First-principles data

Hf3Zr3O2 in C2 (+2% biaxial strain in the (001) plane) was studied in SevenNet-l3i5 (machine-learned potential), where its volume equals 18.3 Å³ per atom.
the Hf-Au compound Hf2Au in I4/mmm, tetragonal (+3% biaxial strain in the (001) plane) was studied in PET-OMat-S (machine-learned potential), where its volume equals 20.9 Å³ per atom. As measured, unstrained Hf2Au (I4/mmm) has a volume of 20.19 Å³/atom (diffraction).
copper nickel tungsten oxide (CuNiWO4) in Cmcm, orthorhombic was studied in PBE+U, where its volume equals 11.9 Å³ per atom.
ZB GaAs (-1.2% biaxial strain in the (110) plane) was studied in GFN1-xTB (tight binding), where its volume equals 23.7 Å³ per atom. When unstrained GaAs (F-43m) is measured, the volume is 22.59 Å³/atom (diffraction).
ordered GeS0.5Te0.5 in P4/mmm, tetragonal was studied in DFT-PBE, where its volume equals 23.8 Å³ per atom.
Within DFT-PBE, CoPd in R-3m is found to have a volume of 13.4 Å³ per atom.
thortveitite-type In2Ge2O7 in C2/m, monoclinic (+2.4% uniaxial strain along [001]) was studied in DFT-PBEsol, where its volume equals 13.1 Å³ per atom. In experiments on unstrained In2Ge2O7 (C2/m), the volume is 12.54 Å³/atom (diffraction).
W6AlSiC4 in P-6m2, hexagonal was studied in DFT-PBEsol, where its volume equals 12.1 Å³ per atom.
ordered Hf0.25Ti0.75N in Cmmm, orthorhombic was studied in PET-OMat-S (machine-learned potential), where its volume equals 10.2 Å³ per atom.
Y2ScInN4 in R3m (-2.4% biaxial strain in the (11-20) plane) was studied in DFT-PBEsol, where its volume equals 12.6 Å³ per atom.
Within DFT-r2SCAN, Cu2SnGeO6 in R3 is found to have a volume of 10.3 Å³ per atom.
rock-salt ScN (+1.2% biaxial strain in the (001) plane) was studied in DFT-PBE, where its volume equals 11.6 Å³ per atom. As measured, unstrained ScN (Fm-3m) has a volume of 11.39 Å³/atom (diffraction).